HgPbSe$_{4}$Sn$_{2}$ (Cmmm, #65) | HSEsol (remark: doubtful) | density of states within about 0.4 eV of the Fermi energy 0.110 states/eV per atom
Au5Bi (P2/m) | HSE06 hybrid DFT (remark: doubtful: it relaxed to a cell whose proportions differ from the given one's by over 8%) | E$_{f}$ 0.06 eV per atom
O$_{9}$PbSn$_{2}$Sr$_{3}$ (P$\bar{3}$m1, #164), at 4 GPa | HSE06 hybrid DFT | a 5.762 Å | unit-cell edge length c 7.068 Å | density 6.957 g/cm³ | mean distance to the closest neighbouring atom 2.191 Å | shortest bond length from O to its first coordination sphere 2.012 Å | longest O–neighbour distance in the first coordination sphere 2.086 Å
RuTa$_{2}$ (P$\bar{3}$m1, #164) | DFT (PBEsol) | density of states within about 0.2 eV of the Fermi energy 0.403 states/eV per atom
Cl$_{2}$Hg (Cmc2$_{1}$, #36) | rev-vdW-DF2 | volume 28.8 Å^3/atom [experimental value: Cl2Hg (Pnma): volume 27.37 Å³/atom (diffraction)]
Ba4Sr3MgSi4 (Pm) | PET-OMat-S (machine-learned potential) | volume 34.2 Å^3/atom
Al$_{7}$As$_{7}$InP (Cm, #8), -1.5% biaxial strain in the (100) plane | SevenNet-0 (machine-learned potential) | volume 23.3 Å^3/atom
Cu$_{3}$Fe$_{3}$Mn$_{2}$Pt$_{4}$ (P2/m, #10) | DFT (PBEsol) | E$_{f}$ -0.07 eV per atom
isoferroplatinum (FePt$_{3}$), at 10 GPa | MACE-MPA-0 (machine-learned potential) (remark: not the ground state) | volume 14.4 Å^3/atom [experimental value: FePt3 (Pm-3m) at ambient pressure: volume 14.42 Å³/atom (diffraction)]
MnO$_{6}$Sr$_{2}$W (P2$_{1}$/c, #14), +0.8% biaxial strain in the (100) plane | PBEsol0 (remark: not the ground state) | highest spin magnetic moment among all atomic sites 4.409 μ_B [experimental value: unstrained MnO6Sr2W (P21/c): ordered moment 4.54 μB (for Mn, 2.4 K, neutron powder diffraction)]
CdGeRb$_{2}$Se$_{4}$ (I$\bar{4}$, #82), on the lattice of K2CdGeSe4 | HSE06 hybrid DFT | theoretical energy band gap 2.66 eV
Hg2Zn4SeTe5 (P3m1) | DFT-LDA | E$_{f}$ -0.31 eV per atom
C$_{12}$H$_{16}$Cl$_{4}$N$_{2}$O$_{6}$Pt (P$\bar{1}$, #2), at 8 GPa | optB88-vdW (remark: doubtful) | harmonic average of the effective mass of holes over crystal directions 2.085 m_0
Ag$_{2}$BaF$_{2}$PbTe$_{2}$ (P4mm, #99) | mTASK (remark: doubtful) | harmonic average of the effective mass of holes over crystal directions 1.579 m_0
PtS$_{6}$Se$_{2}$Ti$_{3}$ (P3m1, #156) | vdW-DF-C09 | density of states within about 0.4 eV of the Fermi energy 0.292 states/eV per atom
N$_{2}$TiZr (C2/m, #12), -0.8% uniaxial strain along [010] | r2SCAN meta-GGA | longest Zr–neighbour distance in the first coordination sphere 2.289 Å | ⟨ε$_{⊥}$⟩ 0.201 %
Ga$_{3}$Ru$_{5}$ (Cmmm, #65) | PBEsol+DMFT | max. long-lived d moment (PM state) 1.292 μ_B | largest instantaneous d-shell moment m$_{inst}$ 1.926 μ_B
Cu$_{2}$Pt$_{3}$ (R$\bar{3}$m, #166) | EAM (force field) | K$_{0}$ 183 GPa
TaS2 (P42/mnm) | HSE06 hybrid DFT | E$_{f}$ -0.97 eV per atom [experimental value: TaS2 (hexagonal): formation enthalpy -354 kJ/mol (298 K)]
Ag$_{2}$Cl$_{6}$Sn (R$\bar{3}$, #148), -3% biaxial strain in the (0001) plane, other dimensions held | r²SCAN+D3(BJ) | mean distance to the closest neighbouring atom 2.470 Å | shortest bond length from Cl to its first coordination sphere 2.442 Å
Br$_{2}$MoO (C2/m, #12), at 6 GPa | r²SCAN+rVV10 | density of states within about 0.2 eV of the Fermi energy 0.349 states/eV per atom
As$_{6}$Co$_{3}$P$_{2}$Zr$_{4}$ (P$\bar{4}$m2, #115) | DFT (PBE) | a 3.813 Å | unit-cell edge length c 17.30 Å
delafossite CuGaO2 (R-3m), -0.75% uniaxial strain along [11-20] | r2SCAN meta-GGA (remark: doubtful) | harmonic average of the effective mass of holes over crystal directions 1.621 m_0
Co$_{3}$Mn$_{2}$NiRu$_{2}$ (P$\bar{4}$m2, #115) | PET-OMat-S (machine-learned potential) | volume 11.7 Å^3/atom
Cl$_{3}$Cs$_{2}$HfI$_{3}$ (Fmm2, #42) | G0W0+BSE | lowest direct exciton binding energy 1.277 eV | lowest dipole-allowed exciton energy 3.581 eV | real part of the complex refractive index at 589 nm with excitonic effects 1.830
H$_{4}$O$_{2}$SSeSi$_{2}$ (Pc, #7) | DFT-LDA | theoretical energy band gap 2.93 eV
Ge$_{4}$TaZr$_{5}$ (P4/m, #83), -1% biaxial strain in the (001) plane | PET-OMAD-S (machine-learned potential) | total energy per atom referenced to zero strain 2.641 meV per atom | average of the two in-plane principal stresses (tension taken as positive) -2.353 GPa
In6PBi2Sb3 (Cm) | DFT (PBEsol) | density of states within about 0.4 eV of the Fermi energy 0.102 states/eV per atom
CdCsLaS$_{3}$ (Cmcm, #63) | HSE06 hybrid DFT | volume 31.7 Å^3/atom
Pt$_{3}$RuSi$_{4}$Zr$_{2}$ (P$\bar{4}$m2, #115), at 20 GPa | MS-PBEl | volume 14.6 Å^3/atom
CoTi$_{8}$Zn$_{3}$ (P4/mmm, #123), +4.5% shear strain between [110] and [001] | AM05 | density of states within about 0.4 eV of the Fermi energy 0.895 states/eV per atom | highest spin magnetic moment among all atomic sites 0.003 μ_B
Ir$_{4}$S$_{3}$Sb$_{4}$Te (R3, #146) | DFT (PBEsol) | static relative permittivity 23.9